At the HSE level, Sc3TiSn2N2 (P3m1) (+0.8% biaxial strain in the (0001) plane) shows a V/N of 16.3 Å³ per atom.
At the MACE-MPA-0+D3(BJ) (machine-learned potential) level, C4H4Cl2HgN2 (C2/c) shows a bulk modulus K of 17 GPa.
At the r²SCAN level, Ir2NiCuAl2 (P4mm) (-1.2% uniaxial strain along [110]) shows a mean lateral strain ε_lat of 0.344 %.
At the MACE-MPA-0 (machine-learned potential) level, Al6CoNb4Pt (P-3m1, No. 164) (-2.4% (0001) biaxial strain, out-of-plane dimension fixed) shows an E_strain of 24.05 meV per atom and a mean in-plane normal stress in the tension-positive convention of -11.23 GPa.
At the GGA-PBEsol level, Cr3O5Sr2 (Cmmm, No. 65) shows a ΔH_f of -1.97 eV per atom.
According to r²SCAN, Al4NAs3 (Amm2) (at 2 GPa) has an electronic density of states near the Fermi level (within about 0.2 eV) of 0.078 states/eV per atom.
At the r2SCAN+D3(BJ) level, C18H10Cl2N2O4 (P21/c) (at 1.5 GPa) shows a V/N of 9.2 Å³ per atom. Measurements on C18H10Cl2N2O4 (P21/c) at ambient pressure find a volume of 10.73 Å³/atom (300 K, diffraction).
At the rSCAN level, Co2SnV (Fm-3m, No. 225) shows an electronic density of states near the Fermi level (within about 0.2 eV) of 0.810 states/eV per atom, a Fermi-surface average of v_F of 1.802 10⁵ m/s, a spin polarization ratio near the Fermi energy of 99.99 % and a maximum spin magnetic moment on a single atom of 1.145 μ_B.